Simulation summary

Crystal  Space group  System  Functional  Result  experimental value
Cu2HgSnSe4  I-4  -2% biaxial strain in the (001) plane  DFT (PBE)  E$_{strain}$ 3.878 meV/atom; direction-averaged in-plane stress σ$_{ip}$ (positive for tension) -1.183 GPa  -
AlN  -  -1.6% [0001] uniaxial strain  MEAM (force field)  cell volume per atom 10.4 Å³ per atom  unstrained AlN (P63mc): volume 10.43 Å³/atom (diffraction)